With PBEsol0, we obtain for CdMoF6 (R-3) (-1.6% biaxial strain in the (0001) plane) a largest spin moment on one atom of 1.289 μB. With PET-OMat-S (machine-learned potential), we obtain for AgCrTe$_{2}$ (R$\bar{3}$m) (remark: without LO-TO splitting) a highest zone-center phonon of 240 cm-1. With PET-OMat-S (machine-learned potential), we obtain for MgZn3STe3 (Amm2) (+1% uniaxial strain along [100]) a volume of 28.5 Å³/atom. Calculations on Ba3As2Bi (P-62m) with SCAN yield a calculated smallest direct gap of 0.622 eV. Calculations on Sr2CuPd3P4 (P-4m2) with PBEsol+DMFT yield a largest lasting moment of a d shell in the paramagnet of 0.026 μB, a largest instantaneous moment of a d shell of 0.796 μB and a mass enhancement of the quasiparticles of 1.016. Calculations on corundum-type indium oxide (uniaxial [1$\bar{1}$00] strain of -4.5%) with BLYP (remark: doubtful) yield a hole mass (harmonic mean over directions) of 1.479 m_e. Calculations on Cu$_{2}$Ge (Pnma) with SevenNet-l3i5 (machine-learned potential) (remark: doubtful: it relaxed to a cell whose proportions differ from the given one's by over 8%) yield a formation energy of 0.04 eV/atom. Calculations on La$_{2}$Mo$_{4}$O$_{15}$ (P2$_{1}$/c) (+0.5% isotropic strain within the (001) plane) with PBEsol (remark: without LO-TO splitting) yield a highest zone-center phonon of 985 cm-1. With r2SCAN+D3(BJ), we obtain for hafnium pentatelluride (HfTe$_{5}$) (Cmcm) (uniaxial [100] strain of -4.5%) a volume of 32.5 Å³/atom. Experiment gives unstrained HfTe5 (Cmcm) a volume of 32.95 Å³/atom (diffraction). Calculations on Co$_{7}$Ni$_{3}$ (C2/m) with PBEsol yield a volume of 10.4 Å³/atom. With HSE06, we obtain for LaTlInYSe$_{4}$ (P2/m) (cell parameters taken from LaTlInBiSe$_{4}$) a calculated smallest direct gap of 1.798 eV. With HSE06, we obtain for Rb$_{2}$SnPbAsBi (Pm) a volume of 38.4 Å³/atom.